Compound & Symmetry & Case & Method & Result & experiment \\
\hline
Pd$_2$AlSi & Fm-3m, #225 & wavelength: 633, thickness: 10 & PBEsol, from the optical spectrum & Drude plasma frequency 6.62 eV & - \\
Hg3MoO2F4 & C2 & no spin & r2SCAN+rVV10 & calculated band gap E$_g$ 1.56 eV & - \\
Ho$_2$CuSb$_4$ & C2/m, #12 & - & r2SCAN+rVV10, from the Fermi surface & mean free-carrier plasma frequency ω$_{pl}$ 4.23 eV & - \\
AgZn$_2$InSe$_4$ & I-4, #82 & - & r2SCAN & calculated band gap E$_g$ 0.86 eV & - \\
Cs2VO3F & Cm & - & r2SCAN+rVV10 & V/N 21.0 Å³/atom & - \\
HfZrB$_2$O & R3m, #160 & - & r2SCAN & heat of formation -1.70 eV atom⁻¹ & - \\
L12 TiIr3 & Pm-3m & - & r2SCAN & mass density 18.16 g cm⁻³; energy above the convex hull of competing phases -109 meV atom⁻¹; energy of cohesion 7.30 eV atom⁻¹; electronic DOS g(E$_F$) 0.67 per eV per atom & - \\
CuCd2I5 & P21/m & - & HSE06 & calculated smallest valence-to-conduction band separation at the same k-point 2.60 eV & - \\
PdSe2Br6 & P-1 & - & r2SCAN+rVV10 & net magnetic moment μ 0.00 μB per atom & - \\
Rb$_4$CaSb$_2$ & R-3m, #166 & - & r2SCAN+rVV10 & minimum optical vibrational frequency 24 cm⁻¹; maximum zone-center phonon frequency with LO-TO splitting 263 cm⁻¹; ν(Ca) for oscillation in unison with its own images 148 cm⁻¹ & - \\
K$_5$Li$_5$Sb$_2$ & P-3m1, #164 & - & PBEsol & intrinsic resistivity at 300 K 16.5 μΩ cm & - \\
K$_2$Be$_2$TeS$_4$ & Cmcm, #63 & - & r2SCAN & electronic part of the relative permittivity (ε$_{el}$) 5.20 & - \\
GaSbCl & P-3m1 & - & r2SCAN+rVV10, averaged at 300 K & average hole effective mass 0.49 m_0 & - \\
beryllium bromide & Ibam, #72 & - & r2SCAN+rVV10, averaged at 300 K & average hole effective mass 3.16 m_0 & - \\
CaMgZnN$_2$ & P3m1, #156 & - & r2SCAN & calculated smallest valence-to-conduction band separation at the same k-point 1.67 eV & CaMgZnN2 (alloy, P-3m1): band gap 2.45 eV (300 K, band-to-band photoluminescence peak) \\
SrPt$_2$Al$_2$ & P4/nmm, #129 & - & r2SCAN & planar-surface α$_s$ 31 %; plasmonic quality factor −ε$_1$/ε$_2$ at 633 nm 0.84; reflectance (633 nm) 69 %; T$_{vis}$ (daylight, 10 nm thick film) 34 %; polarization-dependent reflectance difference (633 nm) 8 points; average interband ε$_2$ from 800 to 2500 nm 42.3 & - \\
BePdF$_4$ & I-4, #82 & - & Slack's formula on r2SCAN's elastic constants & κ$_{lat}$ at room temperature from Slack's equation 4.2 W/(m K) & - \\
perovskite sodium zinc fluoride & - & - & HSE06+D3 & calculated smallest valence-to-conduction band separation at the same k-point 6.41 eV; mass density 4.20 g cm⁻³; energy above the convex hull of competing phases -12 meV atom⁻¹ & - \\
AsPSe$_3$ & P3, #143 & - & r2SCAN+rVV10 & heat of formation -0.03 eV atom⁻¹ & - \\
cadmium gallium selenide & R-3m, #166 & - & r2SCAN+D4 & mass density 5.38 g cm⁻³; energy above the convex hull of competing phases 81 meV atom⁻¹ & CdGa2Se4 (defect chalcopyrite, I-4): density 5.32 g/cm³ \\
2H-LiTaS2 & P63/mmc & temperature: 300 & r2SCAN & 4-phonon to total scattering rate ratio for heat-carrying modes (phonon BTE, r2SCAN, 300 K) 7 %; Λ at κ$_{cum}$/κ$_L$ = 0.5 (r2SCAN phonon BTE, 300 K) 52.8 nm & - \\
Na$_2$Tl & I4/mmm, #139 & - & r2SCAN & net magnetic moment μ 0.00 μB per atom & - \\
LaRh2Si2N & I4/mmm & - & PBEsol with the coupling to phonons & electronic heat capacity coefficient γ$_{el}$ 7.93 mJ/(mol K²) & - \\
defect chalcopyrite cadmium gallium telluride & - & - & r2SCAN+rVV10 & effective hole mass m$_h$* along the direction of largest mass 0.60 m_0; splitting between the top two valence bands at the VBM 0.00 eV; minimum energy separation to the next conduction band for states near the CBM 0.08 eV; smallest energy separation to the next band among states near the valence band maximum 0.00 eV; abs(E$_c$↑ − E$_c$↓) 0.00 eV; energy separation between the VBM and the opposite-spin valence band edge 0.00 eV & - \\
HfZrTc$_2$ & Fm-3m, #225 & - & r2SCAN & logarithmic average phonon frequency ω$_{log}$ in r2SCAN 17.6 meV; clean-limit London penetration depth (r2SCAN) 32 nm; r2SCAN superconducting coherence length in the clean limit 2554 nm; r2SCAN-calculated λ × mean-squared phonon energy 142 meV²; depairing current density J$_d$ of the defect-free crystal 4 MA/cm² & - \\
Rb$_2$PbO$_3$ & Cmc2$_1$, #36 & - & HSE06 & calculated band gap E$_g$ 2.80 eV & - \\
NaInBr$_2$ & R-3m, #166 & - & r2SCAN & high-frequency dielectric constant ε$_∞$ (r2SCAN) 4.04 & - \\
KNa$_4$InO$_4$ & P-42m, #111 & - & r2SCAN & calculated smallest valence-to-conduction band separation at the same k-point 2.42 eV & - \\
Mg2InGa & Pmma & no spin & r2SCAN & mass density 4.71 g cm⁻³; energy of cohesion 2.28 eV atom⁻¹; electronic DOS g(E$_F$) 0.34 per eV per atom & - \\
CuMgVO$_4$ & Cmcm, #63 & temperature: 300 & Boltzmann equation in r2SCAN & r2SCAN BTE mode-averaged phonon linewidth normalized by frequency at room temperature 13.4 % & - \\
metaarsenous acid & P2$_1$, #4 & - & the Bethe-Salpeter equation (on r2SCAN's bands) & BSE binding energy of the lowest singlet exciton 1.145 eV; energy of the first bright exciton relative to the lowest singlet exciton 0.000 meV; energy spacing from the lowest singlet exciton (S$_1$) to the first nondark one 0.000 meV; total oscillator strength per unit volume of the lowest-energy bright exciton 3.19 per nm³; lowest bright exciton oscillator strength for optimally polarised light 9.6 per nm³; exciton singlet–triplet splitting 822.7 meV & - \\
AsBrCa2 & No. 166 & - & the Wannier-Mott model (on r2SCAN's masses and permittivity) & a$_{exc}$ (Wannier-Mott) 9.4 Å; exciton binding energy in the hydrogenic Wannier model 0.140 eV & - \\